Task: estimate the PBEsol result for Co2RhTa [P4/mmm] ((100) biaxial strain, ε = -0.75%) (remark: without LO-TO splitting).
Answer: highest optical phonon frequency at Γ 263 cm-1

Q: What does GW (G0W0 from PBE) give for galena (PbS) [Fm-3m] (+0.5% biaxial strain in the (001) plane)?
A: The computed VBM–CBM gap is 0.85 eV.
In the lab, unstrained PbS (Fm-3m) shows a band gap of 0.42 eV (300 K).

Task: estimate the PBEsol result for an ultrathin sheet of molybdenum disulfide (uniaxial strain εyy = -0.8%, y in-plane and ⊥ shortest lattice vector).
Answer: min. optical phonon freq. at Γ (imag. as negative) 285.8 cm-1

Q: What does PBEsol give for MgCd5S6 [P31m] (+3% uniaxial strain along [0001])?
A: The volume is 24.7 A^3/atom.

Q: What does PBE give for Ag5CuSn2 [Pm] (+1% strain applied along the [100] axis)?
A: The computed VBM–CBM gap is 0.00 eV.

Task: estimate the PBEsol result for PtS2Se2Sn [P2/m].
Answer: computed VBM–CBM gap 0.20 eV

Q: What does PBE give for Ni3Ge5As6 [I-43m]?
A: The volume is 18.9 A^3/atom.

Task: estimate the HSE06 result for an ultrathin sheet of ordered Ge2PBr0.5Cl0.5 (uniaxial strain εyy = +6%, y in-plane and ⊥ shortest lattice vector) (remark: doubtful).
Answer: ionization energy 5.72 eV

Q: What does SCAN give for MoOS [F-43m] (+3.6% shear strain between [001] and [110])?
A: The magnetization M is 0.67 μ_B/atom.

Q: What does PBEsol give for K2NiF4-type Ba2O4Zr?
A: The volumetric mass density is 6.078 g/cm3, the average nearest-neighbor distance is 2.252 Å, the cell length a is 4.181 Å, the unit-cell edge length c is 13.44 Å and the mean bond length between the Zr site and its 6 nearest neighbours is 2.098 Å.
Measurements on it find a = 4.205, c = 13.587 Å (diffraction).

Task: estimate the PBE result for Ca2LaFeO6 [R-3] (remark: doubtful).
Answer: computed VBM–CBM gap 0.73 eV

Q: What does PBE give for an ultrathin sheet of AuHO2 (-1.5% uniaxial strain along the shortest lattice vector) (remark: doubtful)?
A: The CBM depth below vacuum is 4.89 eV.